How well do first-principles methods describe Ti2Rh6B (Fm-3m)?

### Lattice constant a
| source | value | notes |
|---|---|---|
| expt. | 7.819 Å | single crystal, single-crystal structure refinement |
| r²SCAN | 7.835 Å | calculated |